DFT results

Compound & Symmetry & Case & Method & Remark & Result & measured \\
\hline
Ca₄GeTe₂ & I-42d & - & r2SCAN+rVV10 & - & shear modulus 25 GPa; Young's modulus 62 GPa & - \\
Sr23O22(O2)2 & P4/mmm & - & r²SCAN & the magnetic order is undecided & largest atomic moment 0.27 μB; magnetisation 0.03 T; size of the spin polarisation at Fermi level 100 %; lead of parallel spins over the best other order 0.0 meV per magnetic atom & - \\
Sr₂Ru₂O₉ & P-1 & - & r²SCAN & - & density 4.34 g/cm³; energy above competing phases 51 meV/atom; cohesive energy 4.83 eV/atom; states at Fermi level 0.22 per eV per atom & - \\
Fe₂RuIr & Fm-3m & - & r²SCAN & - & volume 13.2 Å³ per atom & - \\
Sr₁₂Ca₄BiAs₃Te₁₀ & R3m & - & r2SCAN+rVV10 & - & formation energy -1.79 eV per atom & - \\
brannerite-type MgV₂O₆ & - & - & r2SCAN+U+rVV10 & - & volume 10.9 Å³ per atom & volume 11.28 Å³/atom (diffraction) \\
CoZn₃ & P6₃/mmc & (11-20) facet & r2SCAN+rVV10 & - & work function 4.44 eV & - \\
TlBi15O8F32 & P1 & - & HSE & - & theoretical band gap 4.23 eV & - \\
Mn₅RuN₂ & Cmmm & - & r²SCAN & - & density 7.04 g/cm³; energy above competing phases 32 meV/atom; cohesive energy 4.39 eV/atom; states at Fermi level 0.26 per eV per atom & - \\
K₂MoTeF₁₂ & P1 & - & HSE & - & theoretical band gap 3.02 eV & - \\
Ta4SiB4 & Immm & - & r²SCAN & - & formation energy -0.62 eV per atom & - \\
LiLa₂AsO₆ & R-3 & - & HSE & - & magnetic moment 0.00 μB per atom & - \\
Sr₂BiVO₆ & Cmc2₁ & - & derived from HSE06, and from the study of self-trapping (r2SCAN, with the carrier's self-interaction removed), with any spin-orbit correction & - & theoretical band gap, with any spin-orbit shift, less the depth of the self-trapped electron's level 1.97 eV & - \\
TeSe & P1 & - & r2SCAN+rVV10 & - & volume 30.2 Å³ per atom & - \\
Zn₃(AsO₄)₂ & P2₁/c & - & r²SCAN & - & shear modulus 27 GPa; Young's modulus 73 GPa & - \\
Ca12Sb3(BO3)4As & P63/mmc & - & r²SCAN & - & bulk modulus 67 GPa & - \\
NbReSi & P-62m & - & r²SCAN & - & bulk modulus 262 GPa & - \\
Ga₂GeSe & I-42d & - & r²SCAN & - & volume 23.8 Å³ per atom & - \\
Ce₂ZrN₃ & P-3m1 & - & r²SCAN & the magnetic order is undecided & largest atomic moment 0.39 μB; magnetisation 0.00 T; size of the spin polarisation at Fermi level 0.00 %; lead of parallel spins over the best other order -3 meV per magnetic atom & - \\
SrGe₂ & P-3m1 & - & r2SCAN+rVV10 & - & magnetic moment 0.00 μB per atom & - \\
Sr₃SiO & P6₃cm & - & HSE & - & theoretical band gap 1.47 eV & Sr3SiO (Pnma): optical gap 0.84 eV (from a Tauc plot for a direct gap, at room temperature, by diffuse reflectance, on a pressed powder) \\
AlGe₈ & C2/m & compare: elements & BEEF-vdW & - & formation energy in BEEF-vdW 0.033 eV per atom; spread of the formation energy over BEEF-vdW's ensemble 0.032 eV per atom & - \\
HfFeAl & Cmcm & - & r²SCAN & - & spin polarisation of the current, negative for the minority spin 9 %; lowest plasma frequency of any direction 2.64 eV; highest plasma frequency of any direction 3.23 eV; resistivity times mean free path 18.2 10⁻¹⁶ Ω m²; resistivity times mean free path, along the best axis 15.3 10⁻¹⁶ Ω m²; resistivity times mean free path, along the worst axis 22.7 10⁻¹⁶ Ω m² & - \\
CaTiN₂ & I-42d & - & r²SCAN & - & magnetic moment 0.00 μB per atom & - \\
Ti₂RuAg₂ & I4/mmm & - & r²SCAN & - & volume 16.2 Å³ per atom & - \\
MnInGaS₄ & P3m1 & - & r2SCAN+U+rVV10 & - & shear modulus 21 GPa; Young's modulus 57 GPa & - \\
Mn₂AlSiAs₄ & I-4 & - & r²SCAN & - & magnetic moment 1.12 μB per atom & - \\
Y₂AlO₄I & Pbcm & - & r2SCAN+rVV10 & - & formation energy -3.32 eV per atom & - \\
Cu₃HfTa₃O₁₂ & R-3 & - & r²SCAN & - & theoretical band gap 0.00 eV & - \\
Co₈Ga₇Ge₅ & P3m1 & - & r²SCAN & - & bulk modulus 163 GPa & - \\
Bi₂W₃O₁₂ & Pca2₁ & - & r²SCAN & - & formation energy -2.07 eV per atom & - \\
orthorhombic SiP₂ & Pnma & - & r²SCAN & - & shear modulus 19 GPa; Young's modulus 45 GPa & - \\